First-principles data

1. ZrSi3O8 [P-4m2, #115], fixed GeSi3O8 cell: r²SCAN average nearest-neighbor distance ⟨dNN⟩ 1.583 Å, average distance from the Zr site to its 4 nearest neighbors 1.863 Å
2. ZrO2 [Pca21], +3% uniaxial strain along [010], other dimensions held: GGA-PBE elastic strain energy 11.31 meV/atom, σ_uniaxial (tensile > 0) 10.60 GPa
3. cobalt antimonate (CoSb2O6) [P4_2/mnm, #136]: PBE+U maximum spin magnetic moment on a single atom 2.730 Bohr magnetons; vs observed: ordered moment 3.3 μB (powder, for Co, neutron diffraction)
4. WGeSi [C2/m, #12]: BLYP (remark: doubtful) density of states within about 0.2 eV of the Fermi energy 0.167 states/eV per atom